Q: What does DFT-PBE give for elpasolite (dipotassium sodium aluminum hexafluoride) (biaxially strained by +0.75% in the (111) plane) (remark: doubtful)?
A: The hole mass (harmonic mean over directions) is 4.048 m_e.

Task: estimate the GW (G₀W₀@PBE) result for marcasite-type OsP2 (space group Pnnm) (+0.8% uniaxial strain along [010]).
Answer: calculated smallest direct gap 1.030 eV

Q: What does RPBE give for WMoCo6 (space group P-6m2)?
A: The density of states within about 0.2 eV of the Fermi level is 0.771 states/eV per atom, the spin polarisation near the Fermi level is -8.83 % and the largest spin moment on one atom is 0.356 μB.

Task: estimate the RPBE result for oldhamite (calcium monosulfide).
Answer: calculated smallest direct gap 3.605 eV
Measurements on it find a smallest direct gap of 5.3 eV.

Q: What does DFT-PBEsol give for Si3C2Ge (space group Cm)?
A: The density of states within about 0.4 eV of the Fermi level is 0.149 states/eV per atom.

Q: What does MS2 give for Ni2GeSi (space group Pmn21) (+2% uniaxial strain along [010])?
A: The calculated band gap is 0.00 eV.

Q: What does DFT-PBE give for Li2SrNb2O7 (space group Cmcm)?
A: The lattice constant a is 18.24 Å, the lattice constant b is 5.633 Å, the lattice constant c is 5.622 Å, the density is 4.592 g/cm³, the mean distance to the nearest neighbour is 2.017 Å and the shortest distance from O to its first shell of neighbours is 1.869 Å.
In experiments on Li2SrNb2O7 (Cmcm), a = 18.007, b = 5.598, c = 5.592 Å (diffraction, on the paper's own axes).

Task: estimate the DFT (r2SCAN) result for aluminium monoselenide (AlSe) (space group I4/mcm) (remark: without LO-TO splitting).
Answer: top optical phonon 430 cm⁻¹

Q: What does DFT-PBEsol give for Hf2ZrTiO8 (space group Pm) (biaxially strained by +3% in the (010) plane)?
A: The longest distance from Ti to its first shell of neighbours is 2.312 Å and the strain normal to the (010) plane is -1.935 %.

Task: estimate the HSE06@PBE result for clinocervantite (antimony dioxide) ([100] axis strained uniaxially by -1.5%).
Answer: calculated smallest direct gap 3.407 eV
Experiment gives unstrained SbO2 (Pna21) a band gap of 3.26 eV (powder, UV-vis absorption at room temperature).

Task: estimate the DFT-PBE result for Ga4Al4NP7 (space group Cm).
Answer: lattice constant a 24.94 Å, lattice constant b 3.821 Å, lattice constant c 6.581 Å, density 3.283 g/cm³, mean distance to the nearest neighbour 2.271 Å and β of the conventional cell 94.91 °

Q: What does PET-OMat-S (machine-learned potential) give for Co2NiSi6 (space group I4/mmm) (biaxially strained by -1.2% in the (001) plane)?
A: The volume is 12.8 Å³ per atom.

Task: estimate the DFT-PBE result for L12 NbZn3 (space group Pm-3m).
Answer: bulk modulus 123 GPa

Q: What does DFT (LDA) give for ZnSnO2 (space group I4mm) (remark: without LO-TO splitting)?
A: The top optical phonon is 553 cm⁻¹.

Q: What does PET-MAD-S 1.6+D3(BJ) (machine-learned potential) give for AsSbSe2Te (space group P2/m) (remark: without LO-TO splitting)?
A: The top optical phonon is 217 cm⁻¹.

Task: estimate the DFT (LDA) result for a nanosheet of gallium monoselenide (GaSe).
Answer: calculated smallest direct gap 1.769 eV